Measurements on Ba2CaC6O6N6 (R-3) find a volume of 12.32 Å³/atom (153 K, diffraction). r2SCAN meta-GGA gives rhombohedral Ba2CaC6O6N6 (#148) an atomic volume of 12.4 Å³/atom.
r²SCAN+rVV10 predicts that monoclinic AgSbTe (#14) has an atomic volume of 27.8 Å³/atom.
r²SCAN+rVV10 predicts that rhombohedral HfO(C2O4) (#166) has an atomic volume of 16.1 Å³/atom.
r2SCAN meta-GGA gives monoclinic TcAu2Tl5 (#11) an atomic volume of 25.6 Å³/atom.
r2SCAN meta-GGA gives monoclinic Ba3HfSe5 (#15) an atomic volume of 31.5 Å³/atom.
r2SCAN meta-GGA predicts that InGe3N5 (Pna21) has an atomic volume of 13.3 Å³/atom.
r²SCAN+rVV10 gives monoclinic Mn2HfTe4 (#10) an atomic volume of 26.9 Å³/atom.
r2SCAN meta-GGA predicts that hexagonal Sc2ZrO5 (#194) has an atomic volume of 11.2 Å³/atom.
r²SCAN+U gives BaLaFeMoO6 (P-42c) an atomic volume of 12.9 Å³/atom.
r2SCAN meta-GGA predicts that cubic Mo4Si (#198) has an atomic volume of 15.1 Å³/atom.
r2SCAN meta-GGA predicts that orthorhombic CaLaPtAuAs2 (#51) has an atomic volume of 22.6 Å³/atom.
r²SCAN+rVV10 gives BaTeO2(SO4) (P21/c) an atomic volume of 15.5 Å³/atom.
r²SCAN+U gives orthorhombic LiFeAsO4 (#43) an atomic volume of 14.4 Å³/atom.
r²SCAN+rVV10 gives ScWAs3 (Pbcm) an atomic volume of 18.2 Å³/atom.
r²SCAN+rVV10 predicts that orthorhombic MgRu2O6 (#60) has an atomic volume of 10.6 Å³/atom.
r²SCAN+rVV10 gives tetragonal CuGa2PS2 (#119) an atomic volume of 19.0 Å³/atom.
r2SCAN meta-GGA gives AuNO3 (Cmcm) an atomic volume of 15.9 Å³/atom.
r2SCAN meta-GGA predicts that Ti4V7Al (P-3m1) has an atomic volume of 15.6 Å³/atom.
r2SCAN meta-GGA predicts that hexagonal AuSn5Ge (#194) has an atomic volume of 28.4 Å³/atom.
r²SCAN+rVV10 predicts that triclinic Mg3O2(SeO3) (#2) has an atomic volume of 10.4 Å³/atom.
r²SCAN+rVV10 gives YRuGaSb3 (R3m) an atomic volume of 24.2 Å³/atom.
r2SCAN meta-GGA gives tetragonal Ti2MnC2H (#129) an atomic volume of 9.8 Å³/atom.
r2SCAN meta-GGA predicts that Nb3V2Ge (P1) has an atomic volume of 15.9 Å³/atom.
r²SCAN+rVV10 predicts that tetragonal Mg3NTe2 (#139) has an atomic volume of 21.9 Å³/atom.